DFT results

spinel CdIn2O4 [Fd-3m] / revTPSS / mean atomic volume 14 Å³/atom; vs observed: volume 13.75 Å³/atom (diffraction)
Lu₅Ge₃ [P6₃/mcm] / DFT-r2SCAN / mean atomic volume 23 Å³/atom